Computed values

According to r²SCAN+rVV10, ScHfRu2 (Fm-3m) has a V/N of 16 Å^3/atom. At the r²SCAN0 level, Sr16SbSi7O32 (P1) shows a V/N of 14 Å^3/atom. According to r2SCAN, HgLiAsO4 (Pnma) has a V/N of 13 Å^3/atom. At the r²SCAN+rVV10 level, Ga9Ni2Ca3 (Immm) shows a V/N of 17 Å^3/atom. At the r²SCAN+rVV10 level, A15 trimolybdenum silicide shows a V/N of 14 Å^3/atom. Measurements on it find a volume of 14.61 Å³/atom (diffraction). At the r²SCAN+rVV10 level, ZrLi2TeO6 (R3) shows a V/N of 11 Å^3/atom. Experimentally, ZrLi2TeO6 (R3) has a volume of 10.69 Å³/atom (diffraction). At the r2SCAN level, Lu11Y12HfO48 (P1) shows a V/N of 12 Å^3/atom. According to r2SCAN, Pt2Sc7S2 (C2/m) has a V/N of 21 Å^3/atom. At the r2SCAN level, GaZn3Ca2 (Cm) shows a V/N of 21 Å^3/atom. At the r2SCAN level, Ga4La2O9 (C2/m) (spin-paired calculation) shows a V/N of 13 Å^3/atom. According to r²SCANh, Ta12Bi3YO36 (Cm) has a V/N of 13 Å^3/atom. At the r²SCAN+rVV10 level, ZnLi2SiS4 (Pc) shows a V/N of 19 Å^3/atom. According to r2SCAN, ZnNi2O5 (C2/m) has a V/N of 11 Å^3/atom. According to HSE06, TlZnF3 (Pm-3m) has a V/N of 14 Å^3/atom. According to LDA, dihafnium silicide (I4/mcm) has a V/N of 18 Å^3/atom. According to B3LYP, Ga8Zn15CdO16N8 (P1) has a V/N of 12 Å^3/atom. At the PBEsol level, PtLaGe (I41md) shows a V/N of 22 Å^3/atom. According to r2SCAN, Cu3AsSeS3 (Cm) has a V/N of 19 Å^3/atom. According to r2SCAN, Cu2BaTe2 (Pnma) has a V/N of 26 Å^3/atom. According to HSE06, InNaSi2O6 (C2/c) has a V/N of 12 Å^3/atom. Measurements on InNaSi2O6 (C2/c) find a volume of 11.59 Å³/atom (diffraction). At the r²SCAN+U+rVV10 level, Mo3CoSb4O4F36 (P1) shows a V/N of 14 Å^3/atom. According to r2SCAN, Ir2La2Si (C2/c) has a V/N of 22 Å^3/atom. At the r²SCANh level, AlInMg28Cu2O32 (Cmmm) shows a V/N of 9 Å^3/atom. At the r2SCAN level, AcIr2Ga2 (P4/nmm) shows a V/N of 20 Å^3/atom. At the r2SCAN level, Ti5VC3 (C2/m) shows a V/N of 13 Å^3/atom. At the HSE06+D3 level, trigonal GST-147 shows a V/N of 29 Å^3/atom. At the PBEsol level, IrGe (Pnma) shows a V/N of 15 Å^3/atom. In the lab, IrGe (Pnma) shows a volume of 15.37 Å³/atom (diffraction). At the r2SCAN level, BaTb2O4 (Pnma) shows a V/N of 16 Å^3/atom. At the r²SCAN+rVV10 level, In2Mg2Ba (I4/mmm) shows a V/N of 29 Å^3/atom. According to r2SCAN, MnTiAs2 (P-3m1) has a V/N of 17 Å^3/atom. According to vdW-DF-cx, Bi2GeSe4 (R3m) has a V/N of 27 Å^3/atom. According to r2SCAN, Al2SiSe (I-42d) has a V/N of 23 Å^3/atom.